DFT results

Within HSE06, A15 Nb3Si in Pm-3n is found to have a V/N of 16.4 Å^3/atom. In the lab, Nb3Si (Pm-3m) shows a volume of 18.79 Å³/atom (diffraction).
ZnCd$_5$SeS$_3$Te$_2$ in Cm was studied in r2SCAN+D4, where its V/N equals 27.6 Å^3/atom.